Calculated properties

| Crystal | Space group | Case | Theory | Remark | Result | lab value |
|---|---|---|---|---|---|---|
| NiTiSi4 | Amm2 | at 2.5 GPa | DFT-PBEsol | doubtful: the average over energy may be far from the value at the Fermi level itself, and can even change the other way | DOS within ~0.2 eV of EF 0.559 states/eV per atom | - |
| YScN2 | C2/m | on the lattice of ScInN2 | DFT-PBEsol | - | DOS within ~0.4 eV of EF 0.048 states/eV per atom | - |
| Hg5S3Se2 | Cm | - | Stillinger-Weber (force field) | without LO-TO splitting | highest Γ-point phonon frequency 344 cm-1 | - |
| GeSi3O8 | Pmmm | +2.25% shear strain between [001] and [100] | HSE06@PBE | - | calculated energy band gap 6.0 eV | - |
| AgCuPdAl | F-43m | - | DFT-PBEsol | - | E_form -0.3 eV per atom | - |
| Cu3Sn | Pmmn | +1.6% biaxial strain in the (001) plane | MACE-MPA-0 (machine-learned potential) | - | E_strain 2.985 meV/atom; mean in-plane stress (negative in compression) 2.033 GPa | - |
| Mo4SSe7 | Pm | +1.5% biaxial strain in the (001) plane | rev-vdW-DF2 | - | a-axis length 5.773 angstrom; cell length b 3.334 angstrom; lattice parameter c 12.87 angstrom; ρ 6.495 g/cm3; mean nearest-neighbor separation 2.517 angstrom; shortest Se–neighbor distance in the first coordination shell 2.544 angstrom | - |
| GaIn3As2Sb2 | Cm | - | DFT-r2SCAN | - | calculated energy band gap 0.0 eV | - |
| Zn2SnO3 | C2 | - | DFT-PBEsol | - | calculated energy band gap 0.4 eV | - |
| SrTl | Pm-3m | - | PBEsol+D3(BJ) | without LO-TO splitting | highest Γ-point phonon frequency 104 cm-1 | - |
| zinc-blende ZnO | - | - | DFT-PBEsol | - | cell volume per atom 12 Å3/atom | ZnO (P63mc): volume 11.80 Å³/atom (diffraction) |
| Ti2GeSi3 | Aem2 | - | DFT-PBE | - | DOS within ~0.4 eV of EF 0.778 states/eV per atom | - |
| thenardite (Na2SO4) | - | +4.5% biaxial strain in the (001) plane | DFT-PBEsol | - | E_strain 10.70 meV/atom; mean in-plane stress (negative in compression) 2.734 GPa | - |
| Al3Ag6Au5 | P3m1 | - | SevenNet-0 (machine-learned potential) | - | E_form -0.1 eV per atom | - |
| Sn3Ge5 | Pm | +1.5% shear strain between [100] and [010] | GFN1-xTB (tight binding) | - | E_strain 0.380 meV/atom; shear component of the stress tensor 0.342 GPa | - |
| rock-salt ScN | Fm-3m | -2.25% biaxial strain in the (001) plane | PET-MAD-S 1.6 (machine-learned potential) | - | E_strain 18.89 meV/atom; mean in-plane stress (negative in compression) -12.65 GPa | - |